DFT results

orthorhombic NiP (Cmcm), on the lattice of MoP | HSE06 | calculated band gap 0.00 eV
rhombohedral Sn₃Si₅ (R3m), on the lattice of Ge3Si5 | LDA | calculated band gap 0.00 eV
tetragonal WNbVC₃ (I4mm), +1% uniaxial strain along [100] | SCAN+rVV10 | calculated band gap 0.00 eV
tetragonal CdMgSSe (P4/mmm) | MS-B86bl | calculated band gap 0.00 eV
2H-TaS₂, -1.5% uniaxial strain along [1-100] | r²SCAN-L | calculated band gap 0.00 eV
tetragonal SnSi₇ (I4̄2m), -3% biaxial strain in the (001) plane | rev-vdW-DF2 (remark: doubtful: the gap is so narrow that the bands may be crossed or inverted) | calculated band gap 0.12 eV
orthorhombic KRb₂CsH₄ (Cmmm) | BEEF-vdW | calculated band gap 2.80 eV
tetragonal PtYP₂ (I4̄m2) | SOGGA11 | calculated band gap 0.00 eV
Ca2Au2PSb (P3m1), at 2 GPa | HSE06 | calculated band gap 0.00 eV
rhombohedral HfBi₂PbO₆ (R3) | r²SCAN+rVV10 | calculated band gap 2.49 eV
trigonal Ga₃P₂As (P3m1) | HSE06 | calculated band gap 2.09 eV
ZrNb2C2 (Immm) | HSE06 | calculated band gap 0.00 eV
monoclinic ScLuO₃ (P2₁/m) | HSE06 | calculated band gap 5.71 eV
tetragonal Li₄OBr₂ (I4/mmm) | rSCAN | calculated band gap 5.33 eV
monoclinic TaLaCa₂O₆ (C2/m), +3.38% shear strain between [100] and [010] | HSE06 | calculated band gap 4.68 eV
monoclinic Al₃GaAs₃Sb (Cm), -1% biaxial strain in the (100) plane | PBEsol+D3 | calculated band gap 0.77 eV
TaNb3P3N (Cm) | MS0 | calculated band gap 0.00 eV
K3Co2BiO6 (C2/m) | PBEsol+DMFT (remark: not the ground state) | calculated band gap 1.49 eV
monoclinic ScBrI₂ (C2/m), at 3 GPa | DSH | calculated band gap 2.84 eV
monoclinic Zn₂Au₂CaBa (C2/m) | OFR2 | calculated band gap 0.00 eV
trigonal Al₃Ga₅TeSe₇ (P3m1), -2.25% biaxial strain in the (0001) plane, other dimensions held | r²SCAN+D3(BJ) | calculated band gap 0.46 eV
MgZnO2 (R3m), -1.5% biaxial strain in the (0001) plane, other dimensions held | PBEsol+D3 | calculated band gap 1.63 eV [observed: MgZnO2 (alloy, P63mc): band gap = 4.5 eV (film)]
rhombohedral AlTe (R3m) | HSE06+D3(BJ) | calculated band gap 1.49 eV
tetragonal GaAl₄Pt (P4/mmm) | HSE12s | calculated band gap 0.00 eV